First-principles data

HfZrSn2S8 (Pm), +1% biaxial strain in the (001) plane by PBE+D3(BJ) → mean atomic volume 22.6 Å3/atom
GeSiS2Se2 (C2), +1% uniaxial strain along [001] by LDA → mean atomic volume 23.4 Å3/atom
Mn-Ru compound MnRu3 (#166) by PET-OMat-S (machine-learned potential) (remark: not the ground state) → mean atomic volume 14.0 Å3/atom
Ga2AlN3 (gallium aluminum nitride) (#36), -2.4% biaxial strain in the (001) plane by PBEsol → mean atomic volume 10.7 Å3/atom
Sr3HfTi2O9 (P4/mmm), -2.4% uniaxial strain along [001] by SevenNet-0 (machine-learned potential) → mean atomic volume 12.8 Å3/atom
CoPtNi2Al4 (I4/mmm) by PBE → mean atomic volume 12.8 Å3/atom
MgSc6HfO12 (magnesium scandium hafnium oxide) (#5), -1.5% biaxial strain in the (001) plane by SevenNet-l3i5 (machine-learned potential) → mean atomic volume 14.1 Å3/atom
Al-Cu compound Al2Cu (#164), -1% biaxial strain in the (0001) plane by EAM (force field) → mean atomic volume 13.6 Å3/atom [lab value: unstrained Al2Cu (I4/mcm): volume 14.96 Å³/atom (diffraction)]